Simulation summary

tetragonal TlZnCsF4 in I4mm, tetragonal, uniaxially strained by +2% along [001] by r²SCAN -> average volume per atom 18.5 Å^3/atom
orthorhombic Ba2GeSe4 in Ama2, orthorhombic, -2.4% (001) biaxial strain by GGA-PBEsol -> average volume per atom 30.4 Å^3/atom; vs measured: unstrained Ba2GeSe4 (P21/m): volume = 30.72 Å³/atom (diffraction)
cubic Cu4RhTa in F-43m, cubic by DFT-LDA -> average volume per atom 12.1 Å^3/atom
rhombohedral ordered Sc0.5In0.5N in R-3m, rhombohedral, at a pressure of 9 GPa by revTPSS -> average volume per atom 11.6 Å^3/atom
HfMoCu in P4/nmm by PET-OMat-S (machine-learned potential) -> average volume per atom 16.3 Å^3/atom
CsCl-type AlPd by EAM (force field) -> average volume per atom 16.1 Å^3/atom
orthorhombic WTa2Ge6 in C222, orthorhombic by SevenNet-l3i5 (machine-learned potential) -> average volume per atom 16.1 Å^3/atom
orthorhombic AuAgLa2Ba2Se2Te4 in Amm2, orthorhombic by GGA-PBEsol -> average volume per atom 30.5 Å^3/atom
tetragonal ordered CaS0.75Se0.25 in P4/mmm, tetragonal, at a pressure of 0.5 GPa by HSE -> average volume per atom 23.7 Å^3/atom
monoclinic Al4ScY3Ge4 in Cm, monoclinic by PET-MAD-S 1.6 (machine-learned potential) -> average volume per atom 19.7 Å^3/atom
zinc blende cadmium sulfide in F-43m, cubic, +1% (111) biaxial strain by Stillinger-Weber (force field) -> average volume per atom 25.2 Å^3/atom; vs measured: unstrained CdS (F-43m): volume = 24.81 Å³/atom (diffraction)
CrIr2Zn in Cmmm by r²SCAN -> average volume per atom 13.3 Å^3/atom
Zr4RuCu in Cmmm, -1% biaxial strain in the (100) plane by PET-OMAD-S (machine-learned potential) -> average volume per atom 18.4 Å^3/atom
orthorhombic Nb2HfC2 in Immm, orthorhombic by GGA-PBEsol -> average volume per atom 13.6 Å^3/atom
monoclinic CdPbBr2I2 in C2/m, monoclinic by rVV10 -> average volume per atom 36.1 Å^3/atom
hexagonal AuCaP in P6_3/mmc, hexagonal by rev-vdW-DF2 -> average volume per atom 20.7 Å^3/atom; vs measured: volume = 20.47 Å³/atom (diffraction)
orthorhombic zinc metastannate in Amm2, orthorhombic by AM05+U -> average volume per atom 16.4 Å^3/atom
monoclinic PtMn2Mo in C2/m, monoclinic by GGA-PBEsol -> average volume per atom 12.9 Å^3/atom
Cd2SeTe in P-4m2, -1.5% uniaxial strain along [001] by CHGNet 0.3.0 (machine-learned potential) -> average volume per atom 33.0 Å^3/atom
tetragonal ZrHf2GeO8 in I-4, tetragonal by GGA-PBEsol -> average volume per atom 10.8 Å^3/atom
trigonal PtZrHfSe6 in P3m1, trigonal, +1% (0001) biaxial strain by optPBE-vdW -> average volume per atom 25.6 Å^3/atom
trigonal LuMg2As2 in P-3m1, trigonal by DFT-LDA -> average volume per atom 20.5 Å^3/atom
3R-TaS2 in R3m by rev-vdW-DF2 -> average volume per atom 19.2 Å^3/atom; vs measured: TaS2 (Fmm2): volume = 35.06 Å³/atom (diffraction)
BaCa3Zn4Ge4 in C2/m, -0.8% uniaxial strain along [001] by HSE -> average volume per atom 23.5 Å^3/atom
Sc2RuIr in P4/mmm by BEEF-vdW -> average volume per atom 16.7 Å^3/atom
monoclinic GaIn2NaI4 in P2/m, monoclinic by DFT-LDA -> average volume per atom 34.2 Å^3/atom
hexagonal Mo2TaC in P6_3/mmc, hexagonal by MACE-MPA-0 (machine-learned potential) -> average volume per atom 14.1 Å^3/atom
trigonal silver aluminum sulfide in P3m1, trigonal by PET-OMat-S+D3(BJ) (machine-learned potential) -> average volume per atom 17.9 Å^3/atom; vs measured: volume = 18.14 Å³/atom (diffraction)
InAl2N3 in Cmc21 by GGA-PBEsol -> average volume per atom 11.9 Å^3/atom
Na2SrS2 in P-3m1 by PET-MAD-S 1.6 (machine-learned potential) -> average volume per atom 24.5 Å^3/atom
trigonal cupric oxide in P3m1, trigonal by GGA-PBEsol -> average volume per atom 11.0 Å^3/atom; vs measured: CuO (C2/c): volume = 10.13 Å³/atom (diffraction)
rhombohedral Mg3ZnS3Se in R3m, rhombohedral by r²SCAN -> average volume per atom 22.7 Å^3/atom